alpha-tungsten monoboride, interstitial H | r2SCAN | binding energy of one added H atom -1.79 eV | volume that one added H atom takes up 2.7 Å³ | change of the cell's net moment with one H atom added 0.00 μB
Li3PO4 [I-42m] | r2SCAN | net magnetic moment 0.00 μB/atom
magnesium metagermanate ilmenite | HSE06 | calculated least direct gap 6.10 eV; vs expt.: MgGeO3 (Pbca): optical gap = 5.68 eV (polycrystal, 295 K, diffuse reflectance)
Ti4N3 [Cmmm, orthorhombic] | r2SCAN | formation energy -1.75 eV/atom
TaReO6 [P21], interstitial Ag | BEEF-vdW (remark: in a cell of 16 atoms) | volume that one added Ag atom takes up 5.8 Å³
ZnBe2S3 [P61] | r2SCAN | electrons' distance to the next band at their edge 0.04 eV | holes' least distance to the next band, among the states near their edge 0.00 eV | hole mass in the lightest direction 1.12 mₑ | hole mass in the heaviest direction 1.41 mₑ | distance from the holes' edge to the other spin's 0.00 eV | holes' distance to the next band at their edge 0.00 eV
Sc2ON [I4_1/amd, tetragonal], (1 0 0) facet | PBEsol | surface energy 1.36 J/m2
Sc6Cu23 [Fm-3m, cubic] | r2SCAN | volume 13.8 Å³/atom
ScAg2Al5 [Pmma] | r2SCAN | shear modulus 55 GPa | Young's modulus 140 GPa
Sc8B8N3Cl [P3m1] | r2SCAN | formation energy -1.34 eV/atom
La2NiBi [Pnma, orthorhombic], (1 0 1) facet, spin-unpolarized | PBEsol | surface energy 0.78 J/m2
Li2Sr2GaAlN4 [P-1, triclinic] | DD-RSH-CAM with spin-orbit coupling | calculated excess of the least direct gap over the band gap by DD-RSH-CAM 0.00 eV
Au3InSn [Pmmn, orthorhombic] | r2SCAN | shear modulus 10 GPa | Young's modulus 30 GPa
Li24CuZn7P4 [P3m1, trigonal], (0001) facet | r2SCAN (remark: on the first side of (0001), next to Cu, Li and Zn) | barrier to splitting adsorbed N2 in r2SCAN 0.75 eV | transition-state energy for splitting N2 in r2SCAN -0.09 eV | energy of N2's fragments side by side in r2SCAN -0.97 eV
Nb16InPbSi6C8 [P-6, hexagonal] | PBEsol | calculated band gap 0.00 eV
AlV2O6F·2H2O [C2/m, monoclinic] | HSE06 | calculated least direct gap 4.45 eV